formula, space group, system, functional, remark, result, expt.
CaFe3Ge2, "P6_3/mmc, #194", -, r²SCAN + SOC, -, magnetic anisotropy energy (MAE) 0.17 meV per magnetic atom, -
LiNbO3-type LiTaO3, -, "substitutional W impurity at the Ta site, in the growth limit that most favours this defect", r²SCAN with HSE06 band edges, -, "formation energy (charge +1, Fermi level at VBM) -3.63 eV; formation energy (charge 0, Fermi level at VBM) 0.67 eV; formation energy (charge -1, Fermi level at VBM) 5.19 eV; formation energy (charge -2, Fermi level at VBM) 9.95 eV", -
Li3Er2BiS6, C2/m, -, HSE06 hybrid DFT, 4f levels left out, theoretical SOC-corrected band gap 2.89 eV; theoretical minimum direct band gap with spin-orbit coupling 3.03 eV, -
Rh2AsO6, P42/mnm, -, HSE06 hybrid DFT, -, max. abs. magnetic moment per Rh atom (within atomic spheres) 0.46 μ_B, -
Mg3CoRh2Sn3, "P-62m, #189", -, r²SCAN + SOC, -, Co orbital moment for magnetization along the c axis 0.071 μ_B, -
Rb2WCl4F2, "C2/m, #12", -, r²SCAN+U+rVV10 shifted to the HSE06 gap, -, energy at which direct absorption first reaches 10 per micrometre 4.87 eV, -
body-centered cubic Na, -, -, LAK, -, θ_Debye 158 K, "Debye temperature = 152.5 K (calorimetric, calorimetry 3-30 K)"
Ba2LaCo2TaO8, "P4/mmm, #123", -, r2SCAN meta-GGA, -, absolute value of the spin moment μ_S at the Co site (SOC included) 2.36 μ_B, -
Mo64Au16Si20 metallic glass (at.%), -, -, r2SCAN meta-GGA, a learned potential made the glass, tensile modulus 132.166 GPa, -
Ni5Pd2Pt2, "C2/m, #12", -, r²SCAN + SOC, -, MAE density 1.97 MJ/m³; magnetic anisotropy energy (MAE) 0.28 meV per magnetic atom; magnetocrystalline anisotropy field μ₀H_A 8.6 T; hardness parameter κ 2.74; theoretical (BH)_max 65 kJ/m³, -
Pd4AgAu4, "I4/mmm, #139", -, r2SCAN meta-GGA, -, principal EFG component V_zz at the Pd site -0.07 ×10²¹ V/m²; EFG asymmetry parameter η at the Pd site 0.52; Pd NQCC (absolute value) 1.19 MHz; max. NQR freq. (Pd) 0.340 MHz, -
Ba3BiRuIrO9, Cc, -, r2SCAN meta-GGA, -, EFG asymmetry parameter η at the Bi site 0.15; EFG asymmetry parameter η at the Ru site 0.73, -
RhPdPt2, P4/mmm, -, r2SCAN meta-GGA, -, principal EFG component V_zz at the Pt site -1.16 ×10²¹ V/m²; EFG asymmetry parameter η at the Pt site 0.46, -
FrKMnCl4, "P2_1/m, #11", -, r²SCAN + SOC, -, Mn orbital moment for magnetization along [1 0 0.65] 0.005 μ_B; Mn orbital magnetic moment (spin quantization axis along b) 0.005 μ_B, -
MgIrF6, R-3, -, r2SCAN meta-GGA, -, principal EFG component V_zz at the Ir site 45.4 ×10²¹ V/m²; EFG asymmetry parameter η at the Ir site 0.00, -
UO3, "Pm-3m, #221", "substitutional Ta impurity at the U site, in equilibrium with the host's decomposition products", r²SCAN with HSE06 band edges, "The perfect crystal gains by a distortion that a defect or a carrier set off in another calculation, so it is probably unstable at 0 K, and these numbers are for the undistorted form", "formation energy (charge -1, Fermi level at VBM) 2.62 eV", -